pyrite FeS2: calculated and measured properties

Thermal expansion at 300 K
- calculated, PET-OMAD-S (machine-learned potential): 8.552 10⁻⁶/K
- calculated, PBEsol: 7.213 10⁻⁶/K
- experiment: 9.1 10⁻⁶/K (pyrite, 313 K)
- experiment: 9.25 10⁻⁶/K (pyrite)
- experiment: 9.08 10⁻⁶/K (pyrite, 313 K)
- experiment: 8.3 10⁻⁶/K (283 to 338 K, precision X-ray powder diffraction)

Highest zone-center phonon (calculated without LO-TO splitting)
- calculated, PET-OMat-S (machine-learned potential): 428.1 cm⁻¹
- calculated, PBE: 426.8 cm⁻¹
- calculated, PET-OMAD-S (machine-learned potential): 427.7 cm⁻¹
- calculated, PBEsol: 441.5 cm⁻¹
- calculated, MACE-MPA-0 (machine-learned potential): 386.6 cm⁻¹
- calculated, r²SCAN: 448 cm⁻¹
- calculated, BLYP: 391.9 cm⁻¹
- experiment: 430 cm⁻¹ (pyrite, cubic, single crystal, 300 K, micro-Raman)

Electronic dielectric constant
- calculated, r²SCAN, on the r²SCAN+D4 structure: 15.1
- calculated, r²SCAN+D3: 15.1
- calculated, HSE06: 9.58
- calculated, r²SCAN: 15.1
- calculated, revPBE: 20.4
- calculated, PBE: 20.4
- calculated, revPBE+D3: 19.4
- calculated, PBE+D3: 19.9
- calculated, r²SCANh: 11.1
- calculated, r²SCAN with independent particles and HSE06's gap, on the r²SCAN structure: 11.8
- calculated, PBEsol: 20.5
- calculated, RPBE: 20.4
- calculated, r²SCAN with independent particles and r²SCAN's gap, on the r²SCAN structure: 15.2
- calculated, PBE0: 9.38
- experiment: 21.32 (infrared reflectivity oscillator fit)
- experiment: 19.8 (298 K)